Calculated properties

formula & space group & system & method & remark & result & lab value \\
\hline
Pt2NiAgAl8 & P2/m & - & DFT (r2SCAN) & - & near-Fermi-level density of states (DOS, window half-width ≈ 0.4 eV) 0.317 states/eV per atom & - \\
Li10Zn4O9 & P42/nmc & - & DFT (r2SCAN) & - & cell volume per atom 9.4 Å3/atom & - \\
thortveitite-type In$_{2}$Si$_{2}$O$_{7}$ & - & -1.5% biaxial strain in the (010) plane & MACE-MPA-0 (machine-learned potential) & - & E$_{strain}$ 4.100 meV per atom; average in-plane stress (tensile positive) -3.535 GPa & - \\
wurtzite HgS & - & - & HSEsol & - & computed min. direct gap 0.355 eV & HgS (P3221): band gap = 2.0 eV \\
monoclinic Mg$_{2}$Al & C2/c, #15 & - & RPA@r2SCAN & - & heat of formation 0.01 eV/atom & - \\
monoclinic Pt$_{7}$Ag$_{4}$ & C2/m, #12 & - & SevenNet-l3i5 (machine-learned potential) & - & compression modulus 179 GPa & - \\
cubic V$_{3}$PdN & Pm$\bar{3}$m, #221 & - & BEEF-vdW & - & heat of formation -0.56 eV/atom & - \\
tetragonal Cs$_{2}$BaIrO$_{4}$ & I$\bar{4}$m2, #119 & - & hybrid DFT (HSE06) & not the ground state & cell volume per atom 20.9 Å3/atom & - \\
monoclinic MnVB$_{6}$ & Cm, #8 & - & DFT (r2SCAN) & - & heat of formation -0.34 eV/atom & - \\
YCu2O4 & I41/a & - & SevenNet-0 (machine-learned potential) & - & C44 49.22 GPa; VRH Poisson's ratio 0.346; polycrystalline longitudinal sound velocity 6.099 km/s; S-wave velocity of the polycrystalline material 2.962 km/s; Debye temperature from elastic constants 442.9 K & - \\
triclinic C$_{20}$H$_{17}$ClN$_{2}$O$_{4}$ & P1, #1 & at 8 GPa & r2SCAN+D3(BJ) & - & cell volume per atom 7.5 Å3/atom & C20H17ClN2O4 (P1) at ambient pressure: volume = 10.29 Å³/atom (296 K, diffraction) \\
rhombohedral CuMg$_{3}$O$_{4}$ & R$\bar{3}$m, #166 & - & SevenNet-0 (machine-learned potential) & - & heat of formation -2.13 eV/atom & - \\
orthorhombic TaW$_{3}$ & Immm, #71 & +1.5% biaxial strain in the (100) plane & DFT (r2SCAN) & - & lattice parameter along the a axis 3.164 Å; b 4.587 Å; unit-cell edge length c 9.202 Å; calculated density 18.21 g/cc; nearest-neighbor distance averaged over all atoms 2.770 Å; shortest bond length from W to its first coordination sphere 2.764 Å & - \\
tetragonal Li$_{2}$MnCl$_{4}$ & I$\bar{4}$, #82 & spins up-up-down & DD-r2SCANH & - & computed band-gap energy 7.95 eV & - \\
monoclinic TaRh$_{2}$Al$_{5}$ & Cm, #8 & - & DFT (r2SCAN) & - & heat of formation -0.52 eV/atom & - \\
trigonal Ti$_{3}$S$_{3}$Se$_{2}$Te & P3m1, #156 & - & DFT (LDA) & doubtful: it includes the strain energy of another functional's geometry & heat of formation -1.09 eV/atom & - \\
trigonal IrCu$_{2}$Al$_{3}$ & P$\bar{3}$m1, #164 & - & vdW-DF-C09 & - & computed band-gap energy 0.00 eV & - \\
VGaF3 & Pm-3m & -2% biaxial strain in the (001) plane & r2SCAN0 & - & cell volume per atom 13.5 Å3/atom & - \\
Nb5WCo4 & P4/mmm & +1.5% uniaxial strain along [001] & optB86b-vdW & - & near-Fermi-level density of states (DOS, window half-width ≈ 0.2 eV) 1.194 states/eV per atom & - \\
hexagonal Mg$_{4}$IrPtAl$_{2}$ & P$\bar{6}$m2, #187 & -2% biaxial strain in the (0001) plane & hybrid DFT (HSE06) & - & cell volume per atom 17.1 Å3/atom & - \\
cubic Zr$_{6}$InBi & Pm$\bar{3}$, #200 & - & PET-MAD-S 1.6 (machine-learned potential) & - & cell volume per atom 22.9 Å3/atom & - \\
TaMoRuCo5 & Pmm2 & - & DFT (PBEsol) & - & cell volume per atom 11.9 Å3/atom & - \\
CaGeTe2 & P4/mmm & - & PET-OMAD-S (machine-learned potential) & - & lowest zone-center optical phonon frequency (negative if imaginary) -98.35 cm-1 & - \\
tetragonal BaAgCuAs$_{2}$ & P4/nmm, #129 & - & HSE12 & - & near-Fermi-level density of states (DOS, window half-width ≈ 0.2 eV) 0.297 states/eV per atom & - \\
tetragonal Ti$_{4}$Mn$_{3}$Rh & P4/mmm, #123 & -4.5% uniaxial strain along [110] & DFT (r2SCAN) & doubtful: the average over energy may be far from the value at the Fermi level itself, and can even change the other way & near-Fermi-level density of states (DOS, window half-width ≈ 0.2 eV) 0.796 states/eV per atom & - \\
tetragonal V$_{7}$Ni & I4/mmm, #139 & - & WC & - & near-Fermi-level density of states (DOS, window half-width ≈ 0.2 eV) 0.990 states/eV per atom & - \\
wurtzite MgTe & - & -3% uniaxial strain along [11-20] & MS0 & - & cell volume per atom 33.6 Å3/atom & unstrained MgTe (P63mc): volume = 33.00 Å³/atom (diffraction) \\
monoclinic Bi$_{2}$YInO$_{6}$ & Pc, #7 & - & r2SCANh & - & computed min. direct gap 4.294 eV & - \\
tetragonal FeAu$_{9}$Cu$_{2}$ & P4/mmm, #123 & - & EAM (force field) & - & lowest zone-center optical phonon frequency (negative if imaginary) 46.60 cm-1 & - \\
HfIr2NiGe2 & P-4m2 & - & MACE-MPA-0 (machine-learned potential) & without LO-TO splitting & highest optical phonon frequency at Γ 182 cm-1 & - \\
tetragonal NbO & P4/nmm, #129 & - & PBEsol+DMFT & - & long-time d-shell moment in the paramagnet (maximum over sites) 0.117 μ_B; instantaneous d-shell moment (maximum over sites) 1.583 μ_B; quasiparticle mass enhancement 1.123 & - \\
orthorhombic Ba$_{2}$IrPtIn$_{4}$ & Amm2, #38 & - & DFT (r2SCAN) & doubtful & unit-cell edge length c 11.65 Å; shortest bond length from Ba to its first coordination sphere 3.149 Å & - \\